| formula | space group | system | functional | result | measured |
|---|---|---|---|---|---|
| In3GaS4 | P3m1 | Sn substituting for In (site 1 of 3), 1 in 12 | SevenNet-l3i5+D3(BJ) (machine-learned potential) | substitutional energy 0.16 eV | - |
| iridarsenite (IrAs₂) | - | (001) slab, 11.4 Å film | PBE | calculated band gap Eg 0.00 eV | bulk IrAs2 (P21/c): optical gap 1.0 eV (300 K, direct, approximate) |
| Li2VAlO4 | Pmmn | (100) surface, 8.1 Å film | PBEsol | average nearest-neighbor distance ⟨dNN⟩ 1.853 Å; separation of the film's two opposite outermost atomic planes 6.327 Å; shortest interatomic distance 1.764 Å | - |
| Al₃PAs₂ | P3m1 | - | PBE | elastic tensor component C13 36.13 GPa; elastic tensor component C33 144.3 GPa; elastic tensor component C44 37.02 GPa; Hill-averaged Poisson ratio 0.257; Vickers hardness HV from an empirical formula 6.331 GPa; longitudinal wave speed cL in a polycrystal 6.329 km/s | - |
| ordered Sn₀.₇₅Ge₀.₂₅F₂ | C2 | - | r²SCAN+rVV10 | CBM effective mass 0.78 m₀ | - |
| rock-salt AlAs | - | - | PET-OMAD-S (machine-learned potential) | V/N 18.0 Å³ per atom | AlAs (F-43m): volume 22.67 Å³/atom (diffraction) |
| defect chalcopyrite CdGa₂Se₄ | - | neutral Se-site vacancy, under +3% of biaxial strain in the (001) plane, 35-atom cell | PBEsol | average nearest-neighbor outward relaxation at the defect site -0.132 Å; maximum displacement of a host atom from its unrelaxed position 0.644 Å | - |
| Zr2HO3 | Pn-3m | - | PBE | enthalpy of formation -2.50 eV atom⁻¹ | - |